compound	space group	case	functional	result	experimental value
luberoite (Pt5Se4)	-	-	optB86b-vdW	mean atomic volume 18.9 Å³ per atom	volume = 18.35 Å³/atom (diffraction)
InZrPd2	Fm-3m	-	revPBE	mean atomic volume 18.5 Å³ per atom	-
vanadium	Im-3m	-	LDA	mean atomic volume 12.5 Å³ per atom	volume = 13.94 Å³/atom (diffraction)
LuLa3Se6	Pnnm	-	r2SCANh	calculated band-gap energy 1.23 eV	band gap = 1.26 eV (powder, diffuse reflectance)
Zn2MoO7Te	P2_1	geometry optimized with r2SCAN	G₀W₀@r2SCAN	calculated band-gap energy 5.75 eV	-
CuBaTeF	P4/nmm	-	optB88-vdW	formation energy per atom -2.06 eV per atom	-
tetragonal RhTi	-	-	r²SCAN	v_L 5.68 km s⁻¹; transverse sound velocity 2.47 km s⁻¹; Debye temperature T_D 339 K	RhTi (phase not stated): Debye temperature = 383 K (calorimetric)
In2Au	Fm-3m	-	LAK	incompressibility 41 GPa	-
chalcopyrite CdSnP2	I-42d	-	revPBE	calculated band-gap energy 0.24 eV	band gap = 1.16 eV (chalcopyrite)
UO	Fm-3m	-	PBE	magnetization M 0.94 Bohr magnetons per atom	-
RhSi	P21/c	-	r²SCAN	cohesion energy 5.86 eV per atom	-
CdK3B5O10	P2_1/c	geometry optimized with r2SCAN	mTASK	calculated band-gap energy 6.62 eV	-